orthorhombic N3VZn2 (Cmc2_1, no. 36) by G0W0 with the Bethe-Salpeter equation (from r2SCAN) (remark: estimated for the indirect exciton, with the direct one at 2.43 eV) => calculated G0W0+BSE optical gap 2.21 eV [expt.: N3VZn2 (alloy, P63mc): band gap 2.15 eV (film, optical transmittance edge)]
tetragonal CaGd4N4O (I4/m, no. 87), temperature: 300 by Boltzmann equation in the hybrid HSE06 (remark: without scattering by spins) => orientationally averaged κ_ph at room temperature from the BTE with HSE06 force constants 7.32 W/(m K), LTC in the most thermally resistive direction at room temperature from the phonon Boltzmann equation at the HSE06 level 7.10 W/(m K), lattice thermal conductivity anisotropy ratio κ_max/κ_min at room temperature (BTE, HSE06) 1.09
V (Im-3m), (110) surface by DFT-r2SCAN => E_vac − E_F 4.87 eV [expt.: V (Im-3m): work function 4.3 eV]
Li3Ti2V3O10 (P1) by r2SCAN+U => largest local moment 1.50 μ_B, J_s 0.00 T, energy change from FM to the most stable non-FM ordering -25 meV per magnetic atom
monoclinic BFeSi (C2/m, no. 12) by DFT-r2SCAN => largest local moment 1.08 μ_B, J_s 0.00 T, abs(P(E_F)) 0.00 %, energy change from FM to the most stable non-FM ordering -44 meV per magnetic atom
orthorhombic Cd4STe3 (Pmm2, no. 25) by r2SCAN+rVV10 => ρ 5.62 g/cm³, signed distance to the hull of all other phases (positive above) 21 meV per atom, energy of cohesion 2.55 eV/atom
wurtzite magnesium sulfide (P6_3mc, no. 186) by DFT-HSE06 => calculated E_g^dir 4.57 eV
tetragonal As2Pd4Y (P4_2/mnm, no. 136) by DFT-r2SCAN => cell volume per atom 17.1 Å3/atom
UAl (Pmma), (102) surface by DFT-r2SCAN => surface formation energy 1.40 J m⁻²
orthorhombic silver metagermanate (P2_12_12_1, no. 19) by DFT-r2SCAN => calculated E_g^dir 0.52 eV
hexagonal InLaPt (P-62m, no. 189) by DFT-r2SCAN => modulus of rigidity (G) 32 GPa, elastic modulus (E) 85 GPa
tetragonal Ga2MgN4Sn (I-42m, no. 121) by DFT-r2SCAN => ρ 5.59 g/cm³, signed distance to the hull of all other phases (positive above) 44 meV per atom, energy of cohesion 4.26 eV/atom